Computed values

When VCsCl6 (F-43m) is calculated with DFT (PBEsol), the ΔEf is -1.3 eV per atom.

When Ag3MgCa4Sr4 (P1) is calculated with r2SCAN meta-GGA, the average volume per atom is 37 Å3/atom.

We ran sX-LDA on the CsBr2 (110) surface (I4/mmm) (d_slab = 13.8 Å) and found that its E_vac − E_VBM is 6.4 eV.

We ran MS-B86bl on the point defect As_Ag^0 in Ag2CaLi2As2 (R-3m) (relative to the pure elements, supercell of 28 atoms) (remark: doubtful: it includes the strain energy of another functional's geometry) and found that its E_f is 0.9 eV.

We ran DFT-LDA on Ba2NaO6I (Fm-3m) and found that its ΔEf is -2.3 eV per atom.

When the (10-10) surface of ScPd2Sn (P63/mmc) (11.6 Å film) is calculated with MS0 (remark: doubtful), the DOS within ~0.2 eV of EF is 0.502 states/eV per atom.

We ran r2SCAN meta-GGA on the point defect Mn_Rh (site 1 of 2) in Co13Rh3 (P-6m2) (substitution level 1/9) and found that its lattice parameter a is 5.074 Å, its unit-cell edge length c is 8.238 Å, its average nearest-neighbor distance at the 12-coordinate dopant site is 2.566 Å and its change in average atomic volume is -0.133 %.

When the point defect B_i^0 in Ni7Co (Fm-3m) (simulation box of 32 atoms) is calculated with DFT (PBEsol), the DOS within ~0.4 eV of EF is 1.370 states/eV per atom, the electron spin polarization in an energy window around EF is -64.61 %, the net μ_spin per cell is 22.05 Bohr magnetons and the highest spin moment of any atom is 1.718 Bohr magnetons.

We ran HSE06 hybrid DFT on As substituting for V (12-fold site) in V3B2 (P4/mbm) (1 in 18) and found that its DOS within ~0.4 eV of EF is 0.257 states/eV per atom.

We ran r2SCAN meta-GGA on the (100) surface of TiPtAu (P4/nmm) (10.1 Å film) and found that its E_vac − EF is 4.3 eV.

When the point defect La_Ba in BiBa4Se2 (I41/amd) (substitution level 1/16) is calculated with HSE06 hybrid DFT, the substitution energy is 0.7 eV.

We ran HSE06 hybrid DFT on the point defect Si_Ti in TiSn2O4 (P42/mbc) (substitution level 1/4) and found that its theoretical maximum gap around the Fermi energy is 1.921 eV and its theoretical HOMO-LUMO gap is 1.921 eV. In the lab, undoped TiSn2O4 (P42/mbc) shows a band gap of 1.5 eV (powder, surface photovoltage spectroscopy).

We ran mBEEF on the Al3PdSr (100) surface (I4mm) (d_slab = 8.7 Å) (remark: doubtful: it includes the strain energy of another functional's geometry) and found that its surface energy σ is 1.0 J m⁻².

We ran DFT-LDA on kesterite-type CZTS (remark: doubtful) and found that its theoretical maximum gap around the Fermi energy is 0.241 eV.

We ran r2SCAN meta-GGA on the point defect F_N in cubic copper nitride (substitution level 1/8) and found that its lattice parameter a is 3.760 Å, its average nearest-neighbor distance at the 6-coordinate dopant site is 2.526 Å and its change in average atomic volume is -2.250 %.

We ran r²SCAN-L on CoRhScSi2 (I-4m2) (remark: doubtful: it includes the strain energy of another functional's geometry) and found that its ΔEf is -0.8 eV per atom.

We ran r²SCAN-L on CuRu2Sc3 (P4/mmm) and found that its DOS within ~0.2 eV of EF is 0.603 states/eV per atom.

When the point defect Si_C (next to 2 Ta and 4 Ti) in Ti4TaC5 (I4/m) (substitution level 1/15) is calculated with HSE06 hybrid DFT, the substitution energy is 4.0 eV.

When a neutral Se vacancy in Be2SeTe (P-4m2) (32-atom cell) is calculated with HSE06 hybrid DFT, the theoretical maximum gap around the Fermi energy is 2.042 eV and the theoretical HOMO-LUMO gap is 2.042 eV.

When the Al6OsReU4 (10-10) surface (P-3m1) (d_slab = 13.6 Å) is calculated with DFT (PBEsol), the DOS within ~0.2 eV of EF is 1.574 states/eV per atom, the electron spin polarization in an energy window around EF is 11.90 % and the highest spin moment of any atom is 0.969 Bohr magnetons.

We ran PBEsol+DMFT on the point defect Ru_Al in B8 aluminum phosphide (substitution level 1/18) and found that its largest persistent d-electron local moment in the paramagnet is 0.059 Bohr magnetons and its largest instantaneous d-electron local moment is 1.358 Bohr magnetons.

When the Al4PtCo2Ru (11-20) surface (R-3m) (d_slab = 8.3 Å) is calculated with DFT (PBEsol) (remark: doubtful), the DOS within ~0.2 eV of EF is 0.587 states/eV per atom.

When the VCa2O4 (010) surface (Pbam) (d_slab = 13.7 Å) is calculated with HSEsol, the E_vac − E_VBM is 4.2 eV.

We ran DFT-LDA on the AuCo2Sc4 (0001) surface (R-3m) (d_slab = 7.1 Å) and found that its DOS within ~0.2 eV of EF is 0.912 states/eV per atom.

When In2Ag3AuNi6 (P3m1) is calculated with HSE06 hybrid DFT, the theoretical electronic band gap is 0.0 eV.

When the point defect Cu_Cd in wurtzite cadmium telluride (P63mc) (substitution level 1/18) is calculated with HSE06 hybrid DFT, the substitution energy is 1.7 eV.

When the Cs3H2F (001) surface (Immm) (d_slab = 13.0 Å) is calculated with PET-MAD-S 1.6+D3(BJ) (machine-learned potential), the surface energy σ is 0.3 J m⁻².

When the PtPd2Ge2 (100) surface (Cmc21) (d_slab = 7.6 Å) is calculated with r2SCAN meta-GGA, the surface energy σ is 1.2 J m⁻².

When Fr4TlBr5 (I4) is calculated with DFT (PBEsol), the theoretical electronic band gap is 3.8 eV.

We ran DFT-LDA on Zn substituting for Ge in Ni2Ge (P63/mmc) (1 in 12) (remark: doubtful: it includes the strain energy of another functional's geometry) and found that its substitution energy is 0.0 eV.

We ran GAM on Ta substituting for Ti in TiV5W2 (I4/mmm) (1 in 4) and found that its DOS within ~0.4 eV of EF is 1.390 states/eV per atom.

We ran TM on the point defect Na_Ge in alpha-PbO2-type germanium dioxide (substitution level 1/16) and found that its net μ_spin per cell is 3 Bohr magnetons and its highest spin moment of any atom is 0.480 Bohr magnetons.